Computed values

Compound  Space group  System  Theory  Remark  Result  expt.
tetragonal Ti2Ni  I4/mmm, tetragonal  -1.2% (001) biaxial strain  HSE06  -  calculated band gap 0.00 eV  -
Sc2S  P63mc  -  rMS-RPBEl  -  density of states within about 0.2 eV of the Fermi level 0.944 states/eV per atom  -
tetragonal germanium disulfide  I-42d, tetragonal  +2.4% (110) biaxial strain  MACE-MPA-0 (machine-learned potential)  -  volume 25.9 Å³/atom  unstrained GeS2 (I-42d): volume 22.88 Å³/atom (diffraction)
tetragonal Ta2Co  I4/mcm, tetragonal  (110)-plane biaxial strain: +2%, cell clamped out of plane  HSE06  doubtful: the average over energy may be far from the value at the Fermi level itself, and can even change the other way  density of states within about 0.2 eV of the Fermi level 0.692 states/eV per atom  -
tetragonal InAl2BN4  P-42m, tetragonal  10 GPa  HLE17  -  calculated smallest direct gap 2.680 eV  -
tetragonal CuSbN2  I-42d, tetragonal  -  PET-OMAD-S (machine-learned potential)  -  volume 13.1 Å³/atom  -
rhombohedral CaRuPb2O6  R-3, rhombohedral  -  r2SCAN  without LO-TO splitting  top optical phonon 690 cm-1  -
tetragonal AgZn2InSe4  I-42m, tetragonal  -4.5% (001) biaxial strain  PET-OMat-S+D3(BJ) (machine-learned potential)  without LO-TO splitting  top optical phonon 228 cm-1  -